{"formula": "Co2CaAs2", "sg": "P-3m1", "xc": "DFT-HSE06", "N(E) within ~0.2 eV of EF [states/eV per atom]": 0.525}
{"formula": "WGe2", "sg": "I4/mmm", "xc": "DFT-HSE06", "N(E) within ~0.2 eV of EF [states/eV per atom]": 0.108}
{"formula": "Sc2TiZnC", "sg": "P4/mmm", "xc": "DFT-PBEsol", "N(E) within ~0.2 eV of EF [states/eV per atom]": 0.798, "G_Hill [GPa]": 87.79, "Young's modulus (Voigt–Reuss–Hill average) [GPa]": 210.6, "elastic stiffness constant C11 [GPa]": 247.8, "elastic stiffness constant C12 [GPa]": 28.03, "elastic stiffness constant C13 [GPa]": 57.99}
{"formula": "Co2BaGe2", "sg": "I4/mmm", "xc": "DFT-HSE06", "N(E) within ~0.2 eV of EF [states/eV per atom]": 0.196}
{"formula": "Ga2CuRh", "sg": "I-4m2", "case": "in the unit cell of CoCuGa2", "xc": "DFT-HSE06", "N(E) within ~0.2 eV of EF [states/eV per atom]": 0.179, "Fermi-surface average of vF [10⁵ m/s]": 10.21}
{"formula": "D03 Fe3Ge", "case": "(110)-plane biaxial strain: +3%", "measured": "unstrained Fe3Ge (Pm-3m): ordered moment = 2.2 μB (for Fe, by magnetisation measurements)", "xc": "WC", "N(E) within ~0.2 eV of EF [states/eV per atom]": 0.901, "Fermi-surface average of vF [10⁵ m/s]": 2.994, "spin polarization ratio near the Fermi energy [%]": -24.28, "maximum spin magnetic moment on a single atom [μ_B]": 2.562}
{"formula": "Co4NiCu", "sg": "F-43m", "xc": "PBEsol+SOC", "N(E) within ~0.2 eV of EF [states/eV per atom]": 1.453, "maximum spin magnetic moment on a single atom [μ_B]": 1.714, "maximum absolute site-resolved orbital moment m_orb [μ_B]": 0.080}
{"formula": "Ni2RuW", "sg": "I-4m2", "xc": "SG4", "N(E) within ~0.2 eV of EF [states/eV per atom]": 0.876, "Fermi-surface average of vF [10⁵ m/s]": 2.803, "polarization-averaged intraband plasma energy [eV]": 4.369, "in-plane Drude plasma frequency [eV]": 4.126, "bare c-axis plasma frequency ωp,c [eV]": 4.820, "ρ × λ (directional average) [10⁻¹⁶ Ω m²]": 9.918}
{"formula": "ZrTa2C", "sg": "Cmmm", "xc": "vdW-DF-cx", "N(E) within ~0.2 eV of EF [states/eV per atom]": 0.541, "Fermi-surface average of vF [10⁵ m/s]": 3.698}
{"formula": "InNb2C", "sg": "R3m", "xc": "optB88-vdW", "N(E) within ~0.2 eV of EF [states/eV per atom]": 0.431, "Fermi-surface average of vF [10⁵ m/s]": 4.375}
{"formula": "AlAuTi", "sg": "P-62m", "case": "in the unit cell of TiIrAl", "xc": "DFT-r2SCAN", "N(E) within ~0.2 eV of EF [states/eV per atom]": 0.804}
{"formula": "InHf2Mg", "sg": "Fm-3m", "xc": "r²SCAN-L", "N(E) within ~0.2 eV of EF [states/eV per atom]": 0.767, "Fermi-surface average of vF [10⁵ m/s]": 3.520}
{"formula": "InFe2Re", "sg": "Fm-3m", "case": "in the unit cell of MnFe2In", "xc": "v2-sregTM", "N(E) within ~0.2 eV of EF [states/eV per atom]": 0.827, "Fermi-surface average of vF [10⁵ m/s]": 2.444, "spin polarization ratio near the Fermi energy [%]": 37.27, "maximum spin magnetic moment on a single atom [μ_B]": 1.029}
{"formula": "Sc3GeSe2", "sg": "Immm", "case": "uniaxial strain ∥ [100]: -1.5%", "xc": "DFT-r2SCAN", "N(E) within ~0.2 eV of EF [states/eV per atom]": 0.327, "E_strain [meV/atom]": 1.837, "σ_uniaxial (tensile > 0) [GPa]": -1.905}
{"formula": "SnLa4Ge3", "sg": "Cm", "case": "(010)-plane biaxial strain: -1%", "xc": "TASK", "N(E) within ~0.2 eV of EF [states/eV per atom]": 0.679}
{"formula": "Ni6SiGa", "sg": "P4/mmm", "xc": "HISS", "remark": "doubtful: the average over energy may be far from the value at the Fermi level itself, and can even change the other way", "N(E) within ~0.2 eV of EF [states/eV per atom]": 0.133}
{"formula": "Cu3YSi2", "sg": "Cmmm", "xc": "SCAN", "N(E) within ~0.2 eV of EF [states/eV per atom]": 0.277}
{"formula": "Cu3Ir", "sg": "I4/mmm", "xc": "HSE03", "N(E) within ~0.2 eV of EF [states/eV per atom]": 0.342, "Fermi-surface average of vF [10⁵ m/s]": 3.063}
{"formula": "MoTiSe4", "sg": "P-6m2", "xc": "GFN1-xTB (tight binding)", "remark": "doubtful: it relaxed to a cell whose proportions differ from the given one's by over 8%", "N(E) within ~0.2 eV of EF [states/eV per atom]": 0.760}
{"formula": "ZrWGeSi3", "sg": "P4mm", "xc": "DFT-HSE06", "N(E) within ~0.2 eV of EF [states/eV per atom]": 0.216}
{"formula": "AlCu", "sg": "Cmme", "xc": "WC", "remark": "doubtful", "N(E) within ~0.2 eV of EF [states/eV per atom]": 0.260}
{"formula": "Pt2TiS2Se4", "sg": "P3m1", "case": "(0001) biaxial strain, ε∥ = -1.5%, ε⊥ = 0", "xc": "r²SCAN-L", "N(E) within ~0.2 eV of EF [states/eV per atom]": 0.206}
{"formula": "CaLaRh2", "sg": "P4/mmm", "xc": "LDA (VWN)+SOC", "remark": "doubtful", "N(E) within ~0.2 eV of EF [states/eV per atom]": 0.542, "Fermi-surface average of vF [10⁵ m/s]": 4.221}
{"formula": "Ag3Ga", "sg": "Pm-3m", "xc": "WC", "N(E) within ~0.2 eV of EF [states/eV per atom]": 0.331, "Fermi-surface average of vF [10⁵ m/s]": 10.81}